Calculated properties

r²SCAN, of the electrons alone, at long wavelengths run on Pb2CdF6 (P-3m1, no. 164) finished: refractive index n = 1.748, linear birefringence = 0.006; vs expt.: Pb2CdF6 (alloy, Fm-3m): refractive index = 1.7049 (at 632.8 nm, 293 K, prism refractometer)